Computed values

[HSE06] Ba4CoS5 (space group P21/m): computed direct gap Eg^dir = 2.07 eV, mass density = 4.34 g/cm3
[r2SCAN+U] Cu4FeTiO6 (space group No. 1): computed direct gap Eg^dir = 1.39 eV
[HSE06] In2Se3 (space group No. 8): computed direct gap Eg^dir = 1.60 eV, computed Eg (with SOC) = 1.20 eV [expt.: In2Se3 (alpha, layered rhombohedral (3R), R3m): band gap 1.4 eV (photoluminescence); In2Se3 (phase not stated): smallest direct gap 1.42 eV (direct)]
[r2SCAN+U] La2W2O7 (space group No. 88): computed direct gap Eg^dir = 1.47 eV